{"formula": "KLiSe2Zn", "sg": "I-4m2, #119", "xc": "GGA-PBEsol", "average volume per atom [Å^3/atom]": 22.6}
{"formula": "CaInOSr2", "sg": "P4/mmm, #123", "xc": "HSE", "remark": "doubtful", "density of electronic states g(E) within roughly 0.2 eV on either side of the Fermi level [states/eV per atom]": 0.297}
{"formula": "CoGe2Si2Zr", "sg": "R3m, #160", "xc": "AM05", "average volume per atom [Å^3/atom]": 16.0}
{"formula": "As2B5P3", "sg": "R3m, #160", "xc": "GFN1-xTB (tight binding)", "shear modulus (VRH average) [GPa]": 132.7, "E_VRH [GPa]": 312.3, "second-order elastic constant C11 [GPa]": 353.4, "second-order elastic constant C12 [GPa]": 73.37, "second-order elastic constant C13 [GPa]": 56.42, "second-order elastic constant C33 [GPa]": 368.5}
{"formula": "C5Ta6", "sg": "C2/m, #12", "xc": "MACE-MPA-0 (machine-learned potential)", "bulk modulus B_0 [GPa]": 300}
{"formula": "CrGaMn2", "sg": "Fm-3m, #225", "xc": "r²SCAN", "remark": "doubtful: the run may have ended in a false, metastable or unconverged electronic or spin state; without LO-TO splitting", "highest-frequency Γ mode without LO–TO splitting [cm-1]": 248}
{"formula": "Al6As5Sb", "sg": "C222", "xc": "HSE", "calculated bandgap [eV]": 1.84}
{"formula": "Ag2Al2Mg", "sg": "C2/m, #12", "xc": "DFT-LDA", "remark": "doubtful: it includes the strain energy of another functional's geometry", "E_f [eV per atom]": -0.13}
{"formula": "HfInIr2", "sg": "P4/mmm, #123", "xc": "vdW-DF2", "E_f [eV per atom]": -0.51}
{"formula": "Br2CdCl2Rb2", "sg": "I4/mmm, #139", "xc": "r2SCAN+D3(BJ)-ATM", "remark": "without LO-TO splitting", "highest-frequency Γ mode without LO–TO splitting [cm-1]": 252}
{"formula": "AlGa5In2N8", "sg": "P3m1, #156", "xc": "HSE", "calculated minimum direct band gap [eV]": 1.406}
{"formula": "Zn2Cd2SeTe3", "sg": "Amm2", "xc": "GGA-PBEsol", "lowest zone-centre optic mode frequency (negative when imaginary) [cm-1]": 31.03}
{"formula": "AsB2K6P2Sb", "sg": "P1, #1", "xc": "GGA-PBEsol", "isotropic aggregate V_P [km s⁻¹]": 3.429, "transverse sound velocity v_t of the polycrystalline aggregate [km s⁻¹]": 1.764, "Debye temperature (elastic) [K]": 188.0}
{"formula": "AlLiS4Sn", "sg": "I-4, #82", "xc": "HISS", "lowest zone-centre optic mode frequency (negative when imaginary) [cm-1]": 110.7}
{"formula": "LaNaSSe", "sg": "R3m, #160", "xc": "PET-OMat-S (machine-learned potential)", "shear modulus (VRH average) [GPa]": 20.15, "E_VRH [GPa]": 50.59, "second-order elastic constant C11 [GPa]": 77.78, "second-order elastic constant C12 [GPa]": 24.45, "second-order elastic constant C13 [GPa]": 19.04, "second-order elastic constant C33 [GPa]": 43.57}
{"formula": "Ti3Al", "sg": "I4/mmm", "xc": "GGA-PBEsol", "average volume per atom [Å^3/atom]": 16.1, "experimental value": "Ti3Al (P63/mmc): volume = 16.72 Å³/atom (300 K, diffraction)"}